1. PbSrGe2O6 (P4/mmm): SevenNet-0 (machine-learned potential) elastic constant C44 115.5 GPa
2. InAl2P3 (I-4m2): PET-MAD-S 1.6+D3(BJ) (machine-learned potential) elastic constant C44 53.55 GPa
3. Hg6SSe5 (P3m1), on the lattice of Cd6SSe5: PET-MAD-S 1.6 (machine-learned potential) elastic constant C44 10.45 GPa, Poisson's ratio (Hill average) 0.395, longitudinal speed of sound in a polycrystal 3.016 km/s, transverse speed of sound in a polycrystal 1.256 km/s, elastic Debye temperature 139.0 K
4. NiAuCu2Sn4 (P3m1): SevenNet-l3i5 (machine-learned potential) elastic constant C44 26.58 GPa, Poisson's ratio (Hill average) 0.389, longitudinal speed of sound in a polycrystal 3.474 km/s, transverse speed of sound in a polycrystal 1.482 km/s, elastic Debye temperature 184.5 K
5. Hg2SSe (P6_3mc): DFT-PBEsol (remark: doubtful) elastic constant C44 12.26 GPa, Poisson's ratio (Hill average) 0.386, longitudinal speed of sound in a polycrystal 3.059 km/s, transverse speed of sound in a polycrystal 1.317 km/s, elastic Debye temperature 147.1 K
6. In2Ga3SbAs4 (R3m): PET-MAD-S 1.6 (machine-learned potential) elastic constant C44 27.99 GPa, Poisson's ratio (Hill average) 0.269, Vickers hardness (empirical estimate) 4.564 GPa, longitudinal speed of sound in a polycrystal 4.193 km/s, transverse speed of sound in a polycrystal 2.357 km/s, elastic Debye temperature 262.7 K
7. NbP (I41md): optB88-vdW elastic constant C44 90.28 GPa, Poisson's ratio (Hill average) 0.268, longitudinal speed of sound in a polycrystal 7.088 km/s, transverse speed of sound in a polycrystal 3.991 km/s, elastic Debye temperature 521.9 K [measured: C44 109 GPa (tetragonal non-centrosymmetric, single crystal, 77 K, ultrasound pulse-echo)]
8. fluorite-type CoSi2 (Fm-3m): PW91 elastic constant C44 82.66 GPa [measured: C44 84 GPa (single crystal, 298 K, ultrasonic)]
9. Ga4PN2Sb (I-42m): PET-OMAD-S (machine-learned potential) elastic constant C44 55.66 GPa, Poisson's ratio (Hill average) 0.281, Vickers hardness (empirical estimate) 7.606 GPa, longitudinal speed of sound in a polycrystal 5.416 km/s, transverse speed of sound in a polycrystal 2.989 km/s, elastic Debye temperature 386.2 K
10. Ga2PAs (R3m), on the lattice of In2PAs: GFN1-xTB (tight binding) elastic constant C44 23.95 GPa, Poisson's ratio (Hill average) 0.149, longitudinal speed of sound in a polycrystal 4.049 km/s, transverse speed of sound in a polycrystal 2.599 km/s, elastic Debye temperature 282.5 K
11. Mn2SeTe (P-4m2): MACE-MPA-0 (machine-learned potential) (remark: not the ground state) elastic constant C44 18.29 GPa
12. HfZr2Si3C6 (P31m): MACE-MPA-0 (machine-learned potential) elastic constant C44 27.96 GPa, Poisson's ratio (Hill average) 0.386, longitudinal speed of sound in a polycrystal 6.320 km/s, transverse speed of sound in a polycrystal 2.720 km/s, elastic Debye temperature 386.1 K
13. L12 TiAl3: DFT-PBEsol elastic constant C44 83.08 GPa, Poisson's ratio (Hill average) 0.230, longitudinal speed of sound in a polycrystal 7.820 km/s, transverse speed of sound in a polycrystal 4.632 km/s, elastic Debye temperature 613.5 K [measured: TiAl3 (I4/mmm): Poisson's ratio 0.196 (ultrasonic pulse echo), Debye temperature 681 K (single crystal, 295 K, from elastic constants, ultrasonic velocities)]
14. Sn3SSeTe (P3m1): PET-MAD-S 1.6 (machine-learned potential) elastic constant C44 23.44 GPa, Poisson's ratio (Hill average) 0.271, longitudinal speed of sound in a polycrystal 2.993 km/s, transverse speed of sound in a polycrystal 1.678 km/s, elastic Debye temperature 181.9 K
15. Ba2Pd4PBi3 (P4mm): PET-OMat-S (machine-learned potential) elastic constant C44 22.12 GPa
16. Ga5AlAs6 (R3): GFN1-xTB (tight binding) elastic constant C44 22.76 GPa, Poisson's ratio (Hill average) 0.274, Vickers hardness (empirical estimate) 4.411 GPa, longitudinal speed of sound in a polycrystal 4.407 km/s, transverse speed of sound in a polycrystal 2.458 km/s, elastic Debye temperature 284.0 K
17. HgZnSe2 (P3m1): DFT-PBEsol elastic constant C44 16.78 GPa, Poisson's ratio (Hill average) 0.349, longitudinal speed of sound in a polycrystal 3.424 km/s, transverse speed of sound in a polycrystal 1.650 km/s, elastic Debye temperature 187.4 K
18. Mg2Hg4S3Se3 (P3m1): PET-MAD-S 1.6 (machine-learned potential) elastic constant C44 12.87 GPa, Poisson's ratio (Hill average) 0.365, longitudinal speed of sound in a polycrystal 3.386 km/s, transverse speed of sound in a polycrystal 1.563 km/s, elastic Debye temperature 175.1 K
19. GaAlPSb (P3m1): SevenNet-0 (machine-learned potential) elastic constant C44 18.04 GPa
20. PbSnO2S (P4/mmm): SevenNet-l3i5 (machine-learned potential) elastic constant C44 26.67 GPa, Poisson's ratio (Hill average) 0.280, longitudinal speed of sound in a polycrystal 4.668 km/s, transverse speed of sound in a polycrystal 2.582 km/s, elastic Debye temperature 330.4 K
21. YSc2GaN4 (R3m): PET-MAD-S 1.6 (machine-learned potential) elastic constant C44 98.47 GPa
22. InP (P6_3mc), on the lattice of InAs: MACE-MPA-0 (machine-learned potential) elastic constant C44 23.81 GPa, Poisson's ratio (Hill average) 0.232, longitudinal speed of sound in a polycrystal 4.241 km/s, transverse speed of sound in a polycrystal 2.506 km/s, elastic Debye temperature 266.8 K [measured: unstrained InP (F-43m): Poisson's ratio 0.292 (isotropic average of measured elastic constants), longitudinal speed of sound 5.13 km/s, Debye temperature 321 K; unstrained InP (zincblende, F-43m): transverse speed of sound 3.1 km/s (300 K)]
23. SiSSe (P3m1): MACE-MPA-0+D3(BJ) (machine-learned potential) elastic constant C44 5.57 GPa, Poisson's ratio (Hill average) 0.303
24. TiWAl6 (P4/mmm): EAM (force field) (remark: doubtful: it relaxed to a cell whose proportions differ from the given one's by over 8%) elastic constant C44 32.22 GPa